First-principles data

| crystal | symmetry | functional | volume [Å^3/atom] | experimental value |
|---|---|---|---|---|
| rhombohedral MnAuTe2 | No. 166 | r²SCAN+rVV10 | 28.3 | - |
| orthorhombic Mg5Ni6In | No. 65 | r²SCAN | 14.0 | - |
| tetragonal SnBi2Te | No. 129 | r²SCAN+rVV10 | 33.2 | - |
| monoclinic LiFeSiO4 | No. 7 | r²SCAN+U | 11.9 | - |
| Mn3CoRh12 | P4/mmm | r²SCAN | 13.6 | - |
| cubic Ba6Sr2RhAu | No. 225 | r²SCAN | 52.3 | - |
| monoclinic CuCoTe4 | No. 12 | r²SCAN | 23.6 | - |
| orthorhombic Gd3YAu4 | No. 25 | r²SCAN | 24.3 | - |
| bradaczekite (NaCu4(AsO4)3) | - | r²SCAN+U | 12.1 | volume 12.02 Å³/atom (diffraction) |
| monoclinic K2UTiSe4 | No. 10 | r²SCAN+rVV10 | 27.0 | - |
| Ba2Mg2Zn3 | C2/m | r²SCAN | 26.4 | - |
| orthorhombic Na4P2O7 | No. 19 | r²SCAN | 12.9 | volume 13.09 Å³/atom (diffraction) |